DFT results

| compound | symmetry | functional | remark | result | observed |
|---|---|---|---|---|---|
| LuNiC2 | Amm2 | vdW-DF2 | - | cell parameter a 3.572 Å; unit-cell edge length b 4.546 Å; c-axis lattice parameter 6.137 Å | a = 3.45, b = 4.479, c = 5.986 Å (295 K, powder X-ray diffraction, on the paper's own axes) |
| In(OH)3 | R-3 | r2SCAN+D3 | - | cell parameter a 11.283 Å; c-axis lattice parameter 6.834 Å | - |
| WB4 | P63/mmc | AM05 | - | cell parameter a 2.930 Å; c-axis lattice parameter 10.948 Å | - |
| TiS3 | P21/m | vdW-DF-cx | - | cell parameter a 4.937 Å; unit-cell edge length b 3.374 Å; c-axis lattice parameter 8.731 Å; ∠(a, c) 97.35 ° | a = 4.973, b = 3.405, c = 8.815 Å (powder XRD at room temperature, on the paper's own axes) |
| NaCl-type BaSe | - | LAK | - | cell parameter a 6.714 Å | a = 6.59 Å (rock salt) |
| Ba3Tb2P4S16 | Pbcn | SCAN | - | cell parameter a 19.253 Å; unit-cell edge length b 10.328 Å; c-axis lattice parameter 12.675 Å | a = 19.113, b = 10.261, c = 12.616 Å (293 K, diffraction, on the paper's own axes) |
| D03 Mn3Si | - | vdW-DF-cx | - | cell parameter a 5.565 Å | a = 5.726 Å (DO3, powder, X-ray diffraction) |
| L12 YPd3 | - | r2SCAN+rVV10 | - | cell parameter a 4.076 Å | a = 4.076 Å (ordered Cu3Au type) |
| LuAu2 | I4/mmm | AM05 | - | cell parameter a 3.614 Å; c-axis lattice parameter 8.858 Å | a = 3.623, c = 8.875 Å (MoSi2 type) |
| BaEr2ZnO5 | Pnma | PBEsol | - | cell parameter a 12.151 Å; unit-cell edge length b 5.630 Å; c-axis lattice parameter 6.964 Å | a = 12.262, b = 5.681, c = 7.032 Å (diffraction, on the paper's own axes) |
| D024 HfPd3 | P63/mmc | HSE06 | - | cell parameter a 5.620 Å; c-axis lattice parameter 9.228 Å | a = 5.593, c = 9.193 Å (D0_24) |
| La2ZrS5 | Pnma | HSE06 | - | cell parameter a 11.558 Å; unit-cell edge length b 8.189 Å; c-axis lattice parameter 7.411 Å | a = 11.478, b = 8.201, c = 7.38 Å (100 K, diffraction, on the paper's own axes) |
| thenardite (Na2SO4) | - | PBE | - | cell parameter a 5.947 Å; unit-cell edge length b 9.976 Å; c-axis lattice parameter 12.485 Å | a = 5.86 Å (oF56, on the paper's own axes) |
| LiH | Fm-3m | LDA | - | cell parameter a 3.908 Å | a = 4.069 Å (rock-salt, single crystal, 298 K, deuteride, 7LiD isotopic composition, x-ray diffraction) |
| KSb5S8 | Pc | PBEsol | - | cell parameter a 8.211 Å; unit-cell edge length b 19.266 Å; c-axis lattice parameter 11.883 Å; ∠(a, c) 131.89 ° | - |
| EuO | Fm-3m | BEEF-vdW | - | cell parameter a 5.132 Å | a = 5.144 Å (rock salt, 300 K) |
| Sr2YTaO6 | P21/c | r2SCAN+D3 | - | cell parameter a 5.790 Å; unit-cell edge length b 5.867 Å; c-axis lattice parameter 10.042 Å; ∠(a, c) 125.03 ° | - |
| YAlO3 | Pnma | vdW-DF-cx | - | cell parameter a 5.325 Å; unit-cell edge length b 7.387 Å; c-axis lattice parameter 5.183 Å | a = 5.32 Å (powder XRD, on the paper's own axes) |
| chalcostibite CuSbS2 | - | OFR2 | - | cell parameter a 6.041 Å; unit-cell edge length b 3.772 Å; c-axis lattice parameter 14.300 Å | a = 6.016, b = 3.797, c = 14.499 Å (diffraction, on the paper's own axes) |
| SmPd2Al3 | P6/mmm | vdW-DF-cx | - | cell parameter a 5.388 Å; c-axis lattice parameter 4.209 Å | a = 5.413, c = 4.2 Å (diffraction) |
| blue bronze K3Mo10O30 | - | RPBE | - | cell parameter a 20.208 Å; unit-cell edge length b 7.597 Å; c-axis lattice parameter 10.716 Å; ∠(a, c) 122.37 ° | - |
| Ruddlesden-Popper Ba3Zr2S7 | P42/mnm | PBE | - | cell parameter a 7.147 Å; c-axis lattice parameter 25.413 Å | a = 7.079, c = 25.437 Å (n=2 Ruddlesden-Popper, with octahedral rotation, single crystal, single-crystal X-ray diffraction) |
| TaCl3 | C2/m | PBE0 | - | cell parameter a 6.237 Å; unit-cell edge length b 9.856 Å; c-axis lattice parameter 7.150 Å; ∠(a, c) 99.94 ° | - |
| 1T-NiTe2 | - | HSE06+D3 | D3 may have made this false | cell parameter a 3.805 Å; c-axis lattice parameter 5.047 Å | a = 3.869, c = 5.308 Å (melonite, cadmium iodide type) |
| BaFe12O19 | P63/mmc | HSE06+D3 | D3 may have made this false | cell parameter a 5.862 Å; c-axis lattice parameter 23.000 Å | a = 5.88, c = 23.2 Å (magnetoplumbite, M-type) |
| TiCoSn | F-43m | optB88-vdW | - | cell parameter a 5.936 Å | a = 5.997 Å (diffraction) |
| olivine-type Cd2GeO4 | Pnma | AM05 | - | cell parameter a 11.227 Å; unit-cell edge length b 6.585 Å; c-axis lattice parameter 5.214 Å | a = 11.12, b = 6.57, c = 5.19 Å (diffraction, on the paper's own axes) |
| rhombohedral Sb | R-3m | vdW-DF2 | - | cell parameter a 4.470 Å; c-axis lattice parameter 13.283 Å | a = 4.31, c = 11.279 Å (powder, 298 K) |
| hexagonal Pd2Ge | P-62m | optB88-vdW | - | cell parameter a 6.760 Å; c-axis lattice parameter 3.509 Å | a = 6.712, c = 3.408 Å (Fe2P type) |
| Cs2NaBiCl6 | Fm-3m | r2SCAN0 | - | cell parameter a 10.861 Å | a = 10.843 Å (298 K, diffraction) |
| SrMn2As2 | P-3m1 | revTPSS | - | cell parameter a 4.200 Å; c-axis lattice parameter 7.241 Å | a = 4.296, c = 7.3 Å (trigonal CaAl2Si2-type, 300 K, hexagonal setting, powder XRD Rietveld) |
| monoclinic Ga2O3 | - | HSE06+D3 | - | cell parameter a 12.171 Å; unit-cell edge length b 3.024 Å; c-axis lattice parameter 5.779 Å; ∠(a, c) 103.82 ° | a = 4.982, c = 13.433 Å (298 K, on the paper's own axes) |